{"compound": "Ag3Cu4Al3", "space_group": "P3m1, #156", "method": "WC", "calculated band gap [eV]": 0.00}
{"compound": "ScBN2", "space_group": "P3m1, #156", "system": "cell parameters taken from AlBN2", "method": "rev-vdW-DF2", "mean distance to the nearest neighbour [Å]": 1.753, "mean distance from the Sc site to its first shell of neighbours [Å]": 1.929}
{"compound": "phosphorus tribromide", "space_group": "P63, #173", "method": "GLLB-SC", "calculated band gap [eV]": 4.78}
{"compound": "Y2PtZn", "space_group": "P4/mmm, #123", "system": "biaxial ε_∥ = +0.5%, (001) plane", "method": "GGA-PBEsol", "volume [Å³ per atom]": 21.3}
{"compound": "BaCd2P2", "space_group": "P-3m1, #164", "method": "r²SCAN", "calculated band gap [eV]": 1.12, "lab value": "band gap 1.51 eV (extrapolated with Varshni's formula, for 0 K, by photoluminescence)"}
{"compound": "HfMoC2", "space_group": "P4/mmm, #123", "method": "GGA-PBEsol", "lowest optical phonon at the zone centre (negative if imaginary) [cm⁻¹]": 165.0}
{"compound": "PZT 50/50", "space_group": "P4/mmm, #123", "system": "under an applied pressure of 9 GPa", "method": "SevenNet-l3i5 (machine-learned potential)", "volume [Å³ per atom]": 13.1}
{"compound": "Co4NiSi10", "space_group": "I4/m, #87", "system": "biaxial ε_∥ = -0.75%, (001) plane", "method": "PET-OMat-S (machine-learned potential)", "volume [Å³ per atom]": 12.8}
{"compound": "Hf2CuAl3", "space_group": "Cm", "system": "-1% biaxial strain in the (001) plane", "method": "GGA-PBEsol", "density of states within about 0.2 eV of the Fermi level [states/eV per atom]": 0.376, "energy relative to the unstrained cell [meV/atom]": 2.920, "mean in-plane stress, positive in tension [GPa]": -2.708}
{"compound": "K2CuBiBr6", "space_group": "Fm-3m", "system": "at 4 GPa", "method": "RPBE", "hole mass (harmonic mean over directions) [m_e]": 0.355}
{"compound": "Zn5S3SeTe", "space_group": "R3m, #160", "system": "biaxial ε_∥ = -3.6%, (0001) plane", "method": "r2SCAN0", "calculated smallest direct gap [eV]": 1.822}
{"compound": "HfZr3O8", "space_group": "Amm2, #38", "system": "(010) biaxial strain, ε_∥ = +1%, ε_⊥ = 0", "method": "r²SCAN", "mean distance to the nearest neighbour [Å]": 2.068, "shortest distance from O to its first shell of neighbours [Å]": 2.055, "longest distance from O to its first shell of neighbours [Å]": 2.643}
{"compound": "CeTiO2S", "space_group": "P4/mmm, #123", "method": "GGA-PBE", "density of states within about 0.2 eV of the Fermi level [states/eV per atom]": 1.323, "spin polarisation near the Fermi level [%]": 71.96, "largest spin moment on one atom [μB]": 1.026}
{"compound": "vanadium dioxide", "space_group": "Fm-3m, #225", "system": "under an applied pressure of 3 GPa", "method": "GGA-PBE", "net magnetic moment [μB per atom]": 0.33}
{"compound": "Ga3Al2P3As2", "space_group": "R3m", "system": "+4.5% shear strain between [0001] and [1-100]", "method": "PET-OMAD-S+D3(BJ) (machine-learned potential)", "energy relative to the unstrained cell [meV/atom]": 4.643, "shear stress [GPa]": 1.572}
{"compound": "antifluorite magnesium stannide", "method": "PET-OMat-S (machine-learned potential)", "remark": "without LO-TO splitting", "highest zone-center phonon frequency [cm⁻¹]": 205, "lab value": "highest zone-centre phonon 221 cm⁻¹ (antifluorite, ceramic, 300 K, Raman spectroscopy)"}
{"compound": "NaCuSe", "space_group": "P4/nmm", "system": "+2.4% uniaxial strain along [110], other dimensions held", "method": "RPBE", "energy relative to the unstrained cell [meV/atom]": 1.985, "uniaxial stress, positive in tension [GPa]": 1.202}
{"compound": "perovskite barium stannate", "system": "[111] axis strained uniaxially by +1%", "method": "GGA-PBEsol", "energy relative to the unstrained cell [meV/atom]": 0.920, "uniaxial stress, positive in tension [GPa]": 2.290}
{"compound": "GeZr2O6", "space_group": "Immm", "system": "at 4 GPa", "method": "GGA-PBEsol", "lattice constant a [Å]": 3.503, "lattice constant b [Å]": 4.967, "lattice constant c [Å]": 10.50, "density [g/cm³]": 6.381, "mean distance to the nearest neighbour [Å]": 2.102, "mean distance from the Ge site to its 8 nearest neighbours [Å]": 2.090}
{"compound": "TiW2NbSi4", "space_group": "Pmm2, #25", "method": "rev-vdW-DF2", "formation energy [eV per atom]": -0.17}
{"compound": "NaFe2AgF7", "space_group": "Imma, #74", "method": "PBE+U", "net magnetic moment [μB per atom]": 0.82}
{"compound": "Hg2MgZnS4", "space_group": "P3m1", "system": "P3m1 order with 20% unlike pairs", "method": "PET-MAD-S 1.6+D3(BJ) (machine-learned potential)", "volume [Å³ per atom]": 23.2}
{"compound": "Mn2FePd9", "space_group": "P4/mmm, #123", "method": "SevenNet-0 (machine-learned potential)", "bulk modulus [GPa]": 106}
{"compound": "Pb2ZnS2Se", "space_group": "P3m1, #156", "method": "LDA", "volume [Å³ per atom]": 22.5}
{"compound": "AuAlZr2O6", "space_group": "Pmm2", "system": "at 5 GPa", "method": "GGA-PBEsol", "volume [Å³ per atom]": 12.7}
{"compound": "Ca2SrP2O8", "space_group": "R-3m", "system": "+1.2% uniaxial strain along [0001]", "method": "GGA-PBEsol", "volume [Å³ per atom]": 11.7}
{"compound": "Ge2GaSbTe5", "space_group": "R3m, #160", "method": "r2SCAN+rVV10", "density [g/cm³]": 6.268, "mean distance to the nearest neighbour [Å]": 2.854, "lattice constant a [Å]": 4.154, "lattice constant c [Å]": 51.85, "mean distance from the Ga site to its 6 nearest neighbours [Å]": 2.874}
{"compound": "Ge2SnSiO8", "space_group": "Immm", "system": "-2.4% biaxial strain in the (010) plane", "method": "GGA-PBEsol", "calculated smallest direct gap [eV]": 2.413}
{"compound": "GaIn", "space_group": "R-3m", "method": "PET-OMAD-S (machine-learned potential)", "remark": "doubtful: it relaxed to a cell whose proportions differ from the given one's by over 8%", "volume [Å³ per atom]": 22.1}
{"compound": "Al3BP4", "space_group": "P-43m, #215", "method": "LDA", "remark": "without LO-TO splitting", "highest zone-center phonon frequency [cm⁻¹]": 590}
{"compound": "TbMn2FeAl9", "space_group": "C2/m", "method": "GGA-PBE", "lattice constant a [Å]": 4.986, "lattice constant b [Å]": 12.56, "lattice constant c [Å]": 6.728, "β of the conventional cell [°]": 111.0}
{"compound": "zincblende cadmium sulfide", "space_group": "F-43m, #216", "method": "Stillinger-Weber (force field)", "remark": "doubtful: it includes the strain energy of another functional's geometry", "energy relative to the wurtzite structure [meV/atom]": -0.26}